Computed values

Calculations on wurtzite AlAs in P63mc (-1.5% biaxial strain in the (0001) plane) with PBE yield a volume of 23.0 Å³ per atom. In the lab, unstrained AlAs (F-43m) shows a volume of 22.67 Å³/atom (diffraction).
With PBEsol, we obtain for Cs$_{2}$AuAsBr$_{6}$ in Fm-3m a volume of 31.5 Å³ per atom.
Calculations on MoAsF in P-6m2 with PBE+D3(BJ) yield a volume of 15.4 Å³ per atom.
With SevenNet-0 (machine-learned potential), we obtain for V$_{3}$Sb$_{2}$Se$_{3}$ in P-62m a volume of 21.2 Å³ per atom.
Calculations on B2 TiRu in Pm-3m with PBEsol yield a volume of 14.1 Å³ per atom. As measured, it has a volume of 14.47 Å³/atom (diffraction).
With WC, we obtain for PtAs$_{2}$O$_{6}$ in P-31m a volume of 10.8 Å³ per atom.
With r2SCAN+rVV10, we obtain for AlOCl in Pmmn (+2% uniaxial strain along [100]) a volume of 14.8 Å³ per atom. In experiments on unstrained AlOCl (Pmmn), the volume is 16.71 Å³/atom (diffraction).
With PBE+D3(BJ), we obtain for InTe (indium monotelluride) in P6$_{3}$/mmc a volume of 35.4 Å³ per atom. As measured, InTe (Fm-3m) has a volume of 29.22 Å³/atom (diffraction).